- trigonal NaScSe$_{2}$ [P-3m1, #164]: HSE06 hybrid DFT average volume per atom 23.3 A^3/atom
- tetragonal LaAg$_{2}$Sn$_{2}$ [I4/mmm, #139]: SevenNet-l3i5 (machine-learned potential) average volume per atom 25.2 A^3/atom
- cubic Nb$_{6}$IrPt [Pm-3, #200]: DFT (PBEsol) average volume per atom 16.8 A^3/atom
- monoclinic LaTaO$_{4}$ [C2/c, #15]: r2SCAN meta-GGA average volume per atom 13.8 A^3/atom [measured: LaTaO4 (Cmc21): volume 13.72 Å³/atom (diffraction)]
- HfNb2 [P-6m2]: MACE-MPA-0 (machine-learned potential) average volume per atom 19.4 A^3/atom
- tetragonal Zr$_{2}$ZnIn [I4/mmm, #139]: HSE06 hybrid DFT average volume per atom 20.3 A^3/atom
- BaSrScSbO6 [F-43m]: r2SCAN+D3(BJ) average volume per atom 13.4 A^3/atom
- orthorhombic Eu$_{2}$NiPdZn$_{2}$Al$_{4}$ [Amm2, #38]: HSE06 hybrid DFT average volume per atom 19.7 A^3/atom
- trigonal Sc$_{3}$InAl$_{2}$N$_{6}$ [P3m1, #156]: r2SCAN+SOC average volume per atom 10.6 A^3/atom
- cubic TaNiCuZn [F-43m, #216]: PET-OMat-S (machine-learned potential) average volume per atom 13.5 A^3/atom
- tetragonal MoPdNi$_{2}$Ge$_{2}$ [P4mm, #99]: SevenNet-l3i5 (machine-learned potential) average volume per atom 13.8 A^3/atom
- In5P3As2 [C2]: r2SCAN meta-GGA average volume per atom 26.8 A^3/atom
- GeSi3C4 [P-4m2], +3% uniaxial strain along [001]: PET-OMat-S (machine-learned potential) average volume per atom 11.1 A^3/atom
- monoclinic NaCu$_{3}$O$_{2}$ [P2, #3]: HSE06 hybrid DFT average volume per atom 14.6 A^3/atom
- tetragonal YTiRuAg [P4mm, #99]: DFT-LDA average volume per atom 17.5 A^3/atom
- Sr2SSe [R3m]: PET-MAD-S 1.6 (machine-learned potential) average volume per atom 29.3 A^3/atom